Calculated properties

Within DFT (r2SCAN), rock-salt CaO (Fm-3m) (at 8 GPa) (remark: without LO-TO splitting) is found to have a top zone-centre optical mode of 327 cm-1. Measurements on CaO (Fm-3m) at ambient pressure find a highest zone-centre phonon of 295 cm⁻¹ (infrared dielectric response).
Sn₄PbSeTe₄ (R3m) was studied in hybrid DFT (HSE06), where its electron effective mass equals 0.18 m₀.
GaB₄As₄Sb (I-4) was studied in DFT (PBEsol), where its elastic modulus C33 equals 212.0 GPa, its elastic modulus C44 equals 112.1 GPa, its largest normal-mode wavenumber at the simulation cell's Brillouin-zone center equals 643.6 cm-1, its Poisson's ratio ν_H in the Hill approximation equals 0.180, its empirically predicted hardness H_V equals 14.08 GPa and its longitudinal sound velocity v_l (polycrystalline) equals 6.543 km s⁻¹.
Within rVV10, Bi₂STeF₂ (P3m1) is found to have a compression modulus of 44 GPa.
NaIF₂ (P6₃/mmc) was studied in DFT (r2SCAN) (remark: without LO-TO splitting), where its top zone-centre optical mode equals 470 cm-1.
Within HSE06+BSE, HgI2 (Cmc21) is found to have an electron–hole binding energy of the lowest direct excitonic state of 0.802 eV, an energy of the first bright exciton of 2.813 eV and a refractive index at λ = 589 nm from the Bethe–Salpeter equation of 2.419. Experimentally, HgI2 (P42/nmc) has a refractive index of 2.5 (at 589 nm). Experimentally, HgI2 (red tetragonal, P42/nmc) has an exciton binding energy of 0.029 eV (single crystal, absorption spectrum exciton series).
Within DFT (r2SCAN), CaLaNi₂Si₄ (Amm2) (biaxial ε_∥ = +1%, (100) plane) is found to have a mean atomic volume of 18 Å3/atom.
Within mBEEF, TiPt2Ga (P63/mmc) is found to have a mean atomic volume of 16 Å3/atom.
Within SevenNet-l3i5+D3(BJ) (machine-learned potential), GaTaO4 (C2/m) is found to have a formation energy per atom of -2.4 eV atom⁻¹.
ZrVBr6 (P-31m) (at 1.5 GPa) was studied in PBEsol+DMFT, where its long-time d-shell moment in the paramagnet (maximum over sites) equals 2.910 Bohr magnetons and its largest instantaneous d-shell magnetic moment equals 3.050 Bohr magnetons.
Within rVV10, ordered BeCl₁.₅I₀.₅ (Cm) is found to have a compression modulus of 12 GPa.
Within rVV10, TiZrSSe₃ (P3m1) is found to have a DOS within ~0.2 eV of E_F of 0.182 states/eV per atom, an isotropic shear modulus μ (Hill approximation) of 23.10 GPa, an E_Hill of 57.33 GPa, an elastic modulus C11 of 111.2 GPa, an elastic modulus C12 of 26.29 GPa and an elastic modulus C13 of 12.78 GPa.
Within DFT (PBEsol), ScTiB4 (P6/mmm) (1 + 1 superlattice) is found to have an elastic modulus C33 of 424.4 GPa, an elastic modulus C44 of 235.5 GPa, a direction-averaged Drude plasma frequency of 5.284 eV, an intraband plasma frequency ω_p (E ∥ ab) of 5.392 eV, a Drude ħω_p (c-axis component) of 5.060 eV and a direction-averaged ρλ of 11.11 10⁻¹⁶ Ω m².
Within HSEsol, Rb₂NaInCl₆ (Fm-3m) is found to have an energy at which optical absorption first reaches 10 per micrometre of 5.656 eV, a reflectivity at 589 nm of 6.494 %, a n(589 nm) of 1.684, an optical extinction coefficient at a wavelength of 589 nm of 0.000, a n(193 nm) of 1.765 and an optical extinction coefficient at a wavelength of 193 nm of 0.073.
Within hybrid DFT (HSE06), wurtzite LaN (P6₃mc) is found to have a calculated band gap of 2.2 eV.
Within MACE-MPA-0 (machine-learned potential), Ga₂O₃ (R3m) (biaxial ε_∥ = -1.5%, (0001) plane) is found to have a mean atomic volume of 10 Å3/atom. In the lab, unstrained Ga2O3 (C2/m) shows a volume of 10.44 Å³/atom (273 K, diffraction).
Within DFT (PBEsol), Ga₂AsPSe₆Te₂ (P1) is found to have a formation energy per atom of -0.2 eV atom⁻¹.
Within hybrid DFT (HSE06), ZrAgSn (I4mm) (lattice fixed to that of ZrAgAl) is found to have a calculated band gap of 0.0 eV.
Within DFT (r2SCAN), AgLaRu₂Ge₂ (P4mm) is found to have a calculated band gap of 0.0 eV.
Cu₂Ni₂AsP (P4mm) was studied in AM05 (remark: doubtful: it includes the strain energy of another functional's geometry), where its formation energy per atom equals -0.2 eV atom⁻¹.
Fr₂MoCuI₆ (Fm-3m) (at 1.5 gigapascals) was studied in PBE0 (remark: not the ground state; doubtful: the step to a band edge, which was taken from another method's bands, may not hold here), where its calculated band gap equals 2.0 eV.
Within BEEF-vdW, RbNa2CuS2 (I4/mmm) is found to have a calculated band gap of 1.9 eV.
Within DFT (PBEsol), KCuSe (Cmcm) (remark: without LO-TO splitting) is found to have a top zone-centre optical mode of 334 cm-1.
Within DFT-LDA, LiSrSb (P63/mmc) is found to have an electron effective mass of 0.35 m₀.
Within DFT (r2SCAN), Cs₃Ag₂I (P4/mmm) is found to have a formation energy per atom of -0.6 eV atom⁻¹.
Within PET-OMat-S (machine-learned potential), TaPd₂Al (P4/mmm) (biaxial ε_∥ = +1%, (001) plane) is found to have a mean atomic volume of 15 Å3/atom.
Within SCAN, NaAgO₂ (C2/m) is found to have a formation energy per atom of -0.9 eV atom⁻¹.
Zn₂SnS₄ (I-42m) was studied in SG4, where its formation energy per atom equals -0.5 eV atom⁻¹.
Within DFT-LDA, GaAl₂B₂P₅ (Imm2) is found to have a mean atomic volume of 16 Å3/atom.
AlGa₂P₂Sb (Cm) (biaxial ε_∥ = +2%, (100) plane) was studied in GW (G0W0@HSE06), where its calculated minimum direct energy gap equals 1.768 eV.
Within DFT (PBEsol), CdAl₄P₄Se (R3m) is found to have a mean atomic volume of 22 Å3/atom.
KRb3Pd2H4 (Amm2) (-0.8% uniaxial strain along [010]) was studied in hybrid DFT (HSE06), where its calculated band gap equals 1.6 eV.